{"formula": "MoCoNiSi3", "sg": "R3m", "case": "+1.6% biaxial strain parallel to (0001)", "xc": "GGA-PBEsol", "volume [Å³/atom]": 14}
{"formula": "RbAuSe", "sg": "Cmcm", "expt.": "volume = 31.76 Å³/atom (diffraction)", "xc": "r²SCAN", "volume [Å³/atom]": 33}
{"formula": "TiGeSi2N4O2", "sg": "P1", "xc": "GGA-PBEsol", "volume [Å³/atom]": 14}
{"formula": "GaInBN3", "sg": "P3m1", "xc": "GGA-PBE", "volume [Å³/atom]": 11}
{"formula": "SrCaTi2O6", "sg": "Cmcm", "xc": "rigid-ion Morse (force field)", "volume [Å³/atom]": 12}
{"formula": "Pb2ScTaO6 (lead scandium tantalum oxide)", "sg": "P4/mmm", "xc": "DFT-LDA", "volume [Å³/atom]": 13}
{"formula": "WMo2VTe8", "sg": "Pm", "case": "+0.5% biaxial strain parallel to (001)", "xc": "PBE+D3(BJ)", "volume [Å³/atom]": 24}
{"formula": "LiBSiS4", "sg": "I-4", "xc": "GGA-PBEsol", "volume [Å³/atom]": 18}
{"formula": "Cd7S5Se2", "sg": "I-4m2", "xc": "PBE+D3", "volume [Å³/atom]": 26}
{"formula": "cubic BaFeO3", "sg": "Pm-3m", "case": "spins alternating (001) planes", "expt.": "BaFeO3 (R3m): volume = 13.08 Å³/atom (293 K, diffraction)", "xc": "BLYP", "volume [Å³/atom]": 13}
{"formula": "TiMo4Cr3N8", "sg": "P3m1", "case": "at 4 GPa", "xc": "MACE-MPA-0 (machine-learned potential)", "volume [Å³/atom]": 9}
{"formula": "ZrSnSe4", "sg": "I-4", "xc": "GGA-PBEsol", "volume [Å³/atom]": 30}
{"formula": "CdZn4S4Te", "sg": "R3m", "case": "-2% biaxial strain in the (0001) plane", "xc": "Stillinger-Weber (force field)", "volume [Å³/atom]": 22}
{"formula": "TaHfN2", "sg": "P3m1", "xc": "SevenNet-0 (machine-learned potential)", "volume [Å³/atom]": 14}
{"formula": "CdZnS2", "sg": "P-4m2", "xc": "Stillinger-Weber (force field)", "volume [Å³/atom]": 22}
{"formula": "cubic spinel cupric chromite", "expt.": "CuCr2O4 (I41/amd): volume = 10.10 Å³/atom (293 K, diffraction)", "xc": "GGA-PBE", "volume [Å³/atom]": 10}
{"formula": "Sn3Zn3As4", "sg": "P-42m", "xc": "r²SCAN", "volume [Å³/atom]": 26}
{"formula": "SnZn3O4", "sg": "P3m1", "xc": "GGA-PBEsol", "volume [Å³/atom]": 13}
{"formula": "cubic zirconium(IV) oxide", "sg": "Fm-3m", "expt.": "volume = 10.99 Å³/atom (diffraction)", "xc": "GGA-PBE", "volume [Å³/atom]": 11}
{"formula": "YSc4AlN6", "sg": "P4mm", "case": "-1% biaxial strain parallel to (001)", "xc": "MACE-MPA-0 (machine-learned potential)", "volume [Å³/atom]": 12}
{"formula": "Ba4Zr3HfO12", "sg": "P4/mmm", "xc": "r²SCAN", "volume [Å³/atom]": 15}
{"formula": "Pt4TiSi3", "sg": "Pm", "xc": "GGA-PBEsol", "volume [Å³/atom]": 15}
{"formula": "LiTaO3 (lithium metatantalate)", "sg": "P4/mbm", "expt.": "LiTaO3 (R3c): volume = 10.56 Å³/atom (diffraction)", "xc": "GGA-PBEsol", "volume [Å³/atom]": 11}
{"formula": "LiNbSe3", "sg": "C2/c", "xc": "GGA-PBE", "volume [Å³/atom]": 23}
{"formula": "PtNi6Al", "sg": "P4/mmm", "xc": "GGA-PBEsol", "volume [Å³/atom]": 11}
{"formula": "TaNbP2", "sg": "P-6", "xc": "PET-OMat-S (machine-learned potential)", "volume [Å³/atom]": 18}
{"formula": "TiTaSiGe", "sg": "Pmmm", "case": "+1% biaxial strain parallel to (001)", "xc": "MACE-MPA-0 (machine-learned potential)", "volume [Å³/atom]": 16}
{"formula": "TaNbAl6", "sg": "P4/mmm", "xc": "PET-OMat-S (machine-learned potential)", "volume [Å³/atom]": 16}
{"formula": "AlVO3", "sg": "Pm-3m", "xc": "PET-OMat-S (machine-learned potential)", "volume [Å³/atom]": 10}
{"formula": "KLaZr2O6", "sg": "I-42m", "case": "+4.5% biaxial strain parallel to (100)", "xc": "MACE-MPA-0 (machine-learned potential)", "volume [Å³/atom]": 15}
{"formula": "Ta2O5 (ditantalum pentoxide)", "sg": "Cmmm", "case": "+3% biaxial strain parallel to (001)", "expt.": "unstrained Ta2O5 (Pmmm): volume = 12.73 Å³/atom (diffraction)", "xc": "PET-OMAD-S (machine-learned potential)", "volume [Å³/atom]": 15}
{"formula": "GeSn2N4", "sg": "Pm", "xc": "SevenNet-0 (machine-learned potential)", "volume [Å³/atom]": 16}